{"formula": "orthorhombic CoFeRhV", "sg": "No. 47", "xc": "WC", "net spin moment [μB/atom]": 0.30}
{"formula": "rhombohedral F6NiSb", "sg": "No. 148", "case": "at a pressure of 3 GPa", "xc": "BLYP+SOC", "net spin moment [μB/atom]": 0.15}
{"formula": "Cs2NpBr6", "sg": "Fm-3m", "xc": "PBEsol+U", "remark": "not the ground state", "net spin moment [μB/atom]": 0.33}
{"formula": "rhombohedral Co4Cu3Ni", "sg": "No. 166", "xc": "DFT-r2SCAN", "net spin moment [μB/atom]": 0.96}
{"formula": "tetragonal AlMn3Nb2", "sg": "No. 123", "xc": "r2SCAN-L", "net spin moment [μB/atom]": 0.71}
{"formula": "cubic Ba2FeO6Pb", "sg": "No. 225", "case": "at a pressure of 3 GPa", "xc": "DFT-PBEsol", "remark": "not the ground state", "net spin moment [μB/atom]": 0.35}
{"formula": "tetragonal CLaMn2Si2", "sg": "No. 123", "case": "collinear AFM, moments changing sign from one (001) plane to the next", "xc": "DFT-r2SCAN", "net spin moment [μB/atom]": 0.00}
{"formula": "tetragonal Fe2InMn", "sg": "No. 123", "xc": "HISS", "remark": "doubtful: it relaxed to a cell whose proportions differ from the given one's by over 8%", "net spin moment [μB/atom]": 2.51}
{"formula": "monoclinic Fe2Mn", "sg": "No. 12", "case": "+1.5% uniaxial deformation along [010]", "xc": "DFT-PBEsol", "net spin moment [μB/atom]": 0.00}
{"formula": "hexagonal NiSn2U2Zn", "sg": "No. 187", "case": "(0001) plane strained biaxially by +2%", "xc": "DFT-r2SCAN", "net spin moment [μB/atom]": 1.06}
{"formula": "epsilon-tricobalt nitride", "case": "(11-20) plane strained biaxially by -1%", "xc": "vdW-DF2", "net spin moment [μB/atom]": 0.50}
{"formula": "tetragonal INdO", "sg": "No. 129", "xc": "LDA+U", "net spin moment [μB/atom]": 0.33}
{"formula": "AuCu3-type uranium trialuminide", "case": "+1.5% uniaxial deformation along [001]", "xc": "DFT-r2SCAN", "remark": "not the ground state", "net spin moment [μB/atom]": 0.68}
{"formula": "rhombohedral F6FeMn", "sg": "No. 148", "xc": "DFT-r2SCAN", "remark": "not the ground state", "net spin moment [μB/atom]": 1.12}
{"formula": "tetragonal Ga2Mn5Si", "sg": "No. 139", "xc": "DFT-HSE06", "net spin moment [μB/atom]": 0.00}
{"formula": "monoclinic Al2K2O7V2", "sg": "No. 8", "xc": "DFT-r2SCAN", "net spin moment [μB/atom]": 0.31}
{"formula": "orthorhombic Fe3MnNiPt", "sg": "No. 25", "case": "at a pressure of 5 GPa", "xc": "SOGGA", "remark": "doubtful", "net spin moment [μB/atom]": 0.93}
{"formula": "Pt4Co2PdNi", "sg": "Amm2", "xc": "DFT-r2SCAN", "net spin moment [μB/atom]": 0.90}
{"formula": "monoclinic IrLa2O6Zn", "sg": "No. 14", "xc": "optB88-vdW", "net spin moment [μB/atom]": 0.09}
{"formula": "orthorhombic Co9Cu5", "sg": "No. 38", "xc": "DFT-PBEsol", "net spin moment [μB/atom]": 1.01}
{"formula": "tetragonal FeMnTi2", "sg": "No. 123", "case": "P4/mmm-ordered, unlike-pair fraction 67%", "xc": "DFT (LDA)", "net spin moment [μB/atom]": 0.00}
{"formula": "TaFeTe2", "sg": "P3m1", "case": "spins parallel", "xc": "DFT (LDA)", "net spin moment [μB/atom]": 0.17}
{"formula": "rhombohedral La2NiO12Sr2W2", "sg": "No. 166", "xc": "DFT-PBEsol", "net spin moment [μB/atom]": 0.11, "expt.": "La2NiO12Sr2W2 (R-3): saturation moment per atom 0.1016 μB (powder, 2 K, SQUID saturation magnetization)"}
{"formula": "monoclinic AuCaCr4", "sg": "No. 11", "xc": "DFT-PBE", "net spin moment [μB/atom]": 0.00}